First-principles data

- ordered Cs0.5K0.5HF2 (#97): PBEsol hole mass (harmonic mean over directions) 2.945 m_e, highest zone-centre vibration of the computed cell 1634 cm⁻¹, energy of mixing from CsHF2 and KHF2 in the I4/mcm structure 23.27 meV/atom
- intermetallic W2Cr5 (#12): PBEsol lattice constant a 16.77 Å, lattice constant b 4.109 Å, lattice constant c 2.575 Å, density 11.81 g/cm³, mean distance to the nearest neighbour 2.488 Å, β of the conventional cell 95.79 °
- ordered AlP0.2As0.8 (#160): r2SCAN hole mass (harmonic mean over directions) 0.286 m_e
- rock salt NTi (001) surface, film 10.6 angstroms in thickness: PBE density of states within about 0.2 eV of the Fermi level 0.434 states/eV per atom
- yttrium indium nitride YIn2N3 (#164), (10-10) face, film 8.9 angstroms in thickness: PBE work function 4.8 eV
- TiNiCu (I4mm), (110) surface, 6.5 Å film: PBE density of states within about 0.2 eV of the Fermi level 0.701 states/eV per atom
- WMoS2Se2 (P-6m2): HSE06 computed widest gap near the Fermi level 1.385 eV, computed gap between filled and empty levels 1.385 eV [observed: WMoS2Se2 (alloy, P63/mmc): optical gap = 1.74 eV (nanostructure, UV-Vis absorbance)]
- C2InSbTi4 (11-20) surface (#187), film 4.8 angstroms in thickness: PBE density of states within about 0.2 eV of the Fermi level 0.706 states/eV per atom
- O8Si3Ti (#5): PBEsol volume 17 Å³ per atom
- CuPt-ordered InP0.5As0.5 (11-20) surface (#160), film 4.2 angstroms in thickness: HSE06 electron affinity 3.3 eV
- KNNaPPb (#25): PBE volume 27 Å³ per atom
- B2 ScCd (Pm-3m), (110) surface, 9.9 Å film: PBE (remark: doubtful: it includes the strain energy of another functional's geometry) surface energy 1.1 J/m²
- intermetallic Mg2AgAu (#123): WC density of states within about 0.4 eV of the Fermi level 0.287 states/eV per atom
- B2 AuZn: r2SCAN lattice constant a 3.152 Å [observed: a = 3.146 Å (B2 (CsCl type))]
- theta-Al2Cu (101) surface (#140), film 9.4 angstroms in thickness: PBE+D4 density of states within about 0.2 eV of the Fermi level 0.380 states/eV per atom
- HfMg2O6Si (#146), hafnium-site gallium (GaHf), substitution level 1/4: PBEsol lattice constant a 5.022 Å, lattice constant c 13.51 Å, mean distance from the doped site to its 6 nearest neighbours 2.019 Å, change in volume per atom -1.010 %
- barium silicide BaSi (#63), (100) face, film 12.3 angstroms in thickness: PBEsol surface energy 0.9 J/m²
- ordered K2Se0.5Te0.5 (11-20) surface (#166), film 5.6 angstroms in thickness: PBEsol+D3(BJ) (remark: doubtful: it includes the strain energy of another functional's geometry) surface energy 0.3 J/m²
- 2H-AlN (10-10) surface, film 8.1 angstroms in thickness: PBE electron affinity 3.1 eV [observed: AlN (wurtzite, P63mc): electron affinity = 1.9 eV (298 K)]
- ReSTe (#216): r2SCAN (remark: doubtful: it includes the strain energy of another functional's geometry) formation energy -0.5 eV per atom
- ordered Zr0.5Ti0.5Br1.5Cl1.5 (#157), neutral bromine vacancy (VBr), 24-atom supercell, elemental reference states: SevenNet-l3i5 (machine-learned potential) (remark: doubtful: it includes the strain energy of another functional's geometry) formation energy 2.6 eV
- AsSiTa (#129): PBE density of states within about 0.4 eV of the Fermi level 0.256 states/eV per atom
- L12 Ir3Ta: LDA density of states within about 0.4 eV of the Fermi level 0.439 states/eV per atom
- ordered Ge0.75Si0.25O2 (#65), oxygen-site arsenic (AsO) (site 3 of 3), substitution level 1/16: PBE computed gap between filled and empty levels 0.400 eV
- M'-YTaO4 (P2/c), (010) surface, 5.4 Å film: vdW-DF2 electron affinity 3.2 eV
- manganese nickel platinum chloride Mn2NiPtCl8, nanosheet: r2SCAN (remark: not the ground state) ionization potential 6.3 eV
- NaBiTe2 (R-3m), Pb substituting for Bi, 1 in 7: PBE+D3(BJ) (remark: doubtful: it includes the strain energy of another functional's geometry) substitution energy 0.4 eV
- AgBiP2Se6, nanosheet: HSE06 (remark: doubtful) ionization potential 6.4 eV
- gallium aluminum arsenide Ga2AlAs3 (#156), (11-20) face, film 10.2 angstroms in thickness: PBE+D3 ionization potential 5.1 eV
- CNZr2 (11-20) surface (#166), film 9.8 angstroms in thickness: PBE density of states within about 0.2 eV of the Fermi level 0.395 states/eV per atom
- LiInBr2I2 (P2/m), Ge substituting for In, 1 in 4: PBE+D3(BJ) (remark: doubtful: the moment doesn't fit the electron count, so bands are partly filled on this k-mesh) net spin moment of the cell 0.553 μB, largest spin moment on one atom 0.101 μB
- zirconium tantalum silicide ZrTaSi2 (#166), neutral zirconium vacancy (VZr), 28-atom simulation cell: r2SCAN density of states within about 0.4 eV of the Fermi level 0.493 states/eV per atom